Simulation summary

Formula	Symmetry	System	experiment	Method	Result
cubic CsPbCl₃	Pm3̄m	-	shear modulus 5.67 GPa (cubic perovskite, single crystal, 323 K, isotropic Hill average from single-crystal elastic constants, ultrasonic pulse), C44 5.04 GPa (by ultrasound), Poisson's ratio 0.373 (cubic perovskite, 323 K, Hill average of single-crystal constants, pulse ultrasonic elastic constants)	PET-OMAD-S (machine-learned potential)	polycrystalline shear modulus in the Voigt-Reuss-Hill approximation 9.89 GPa; isotropic Young's modulus in the Voigt–Reuss–Hill (VRH) scheme 26.25 GPa; C11 59.46 GPa; C12 8.17 GPa; C44 4.56 GPa; VRH Poisson's ratio 0.327
Sr2GaSbO6	Fm-3m	+1% biaxial strain in the (110) plane	unstrained Sr2GaSbO6 (tetragonal, I4/m): density 6.22 g/cm³	DFT-PBEsol	mass per unit volume 6.193 g cm⁻³; average nearest-neighbor distance ⟨d_NN⟩ 2.133 angstrom; shortest O nearest-neighbour distance 1.967 angstrom; maximum first-shell bond length around oxygen 1.993 angstrom; lattice strain perpendicular to the (110) planes -0.632 %
tetragonal PdO	-	-	-	DFT (r2SCAN)	minimum optical phonon frequency ω_min at the Γ point (imaginary modes negative) 156.6 cm⁻¹
19H-SiC	P3m1	-	SiC (3C, F-43m): formation enthalpy -62.7 kJ/mol (298 K)	DFT-PBE	heat of formation -0.27 eV per atom
Au	Im3̄m	-	Au (Fm-3m): shear modulus 27.5 GPa; Au (fcc, Fm-3m): Young's modulus 78 GPa	EAM (force field)	polycrystalline shear modulus in the Voigt-Reuss-Hill approximation 16.31 GPa; isotropic Young's modulus in the Voigt–Reuss–Hill (VRH) scheme 47.38 GPa; total energy with respect to the face-centered cubic phase 20.55 meV atom⁻¹
HgZnGaSb2	P2/m	-	-	DFT-PBE	⟨d⟩ from the Sb site to its 2 NNs 2.752 angstrom
ordered Ga₀.₅Al₀.₅P	Pmc2₁	-	-	PET-OMat-S (machine-learned potential)	minimum optical phonon frequency ω_min at the Γ point (imaginary modes negative) 73.29 cm⁻¹
ZnSiN₂	R3̄m	-	-	DFT (LDA)	heat of formation -0.67 eV per atom